Simulation summary

Formula; Space group; measured; Theory; Volume [Å³/atom]
Al2 C3 Ta5; R-3m, rhombohedral; -; SevenNet-l3i5 (machine-learned potential); 13.9
tin dioxide; Pccn, orthorhombic; SnO2 (P42/mnm): volume 11.91 Å³/atom (diffraction); rigid-ion Morse (force field); 18.0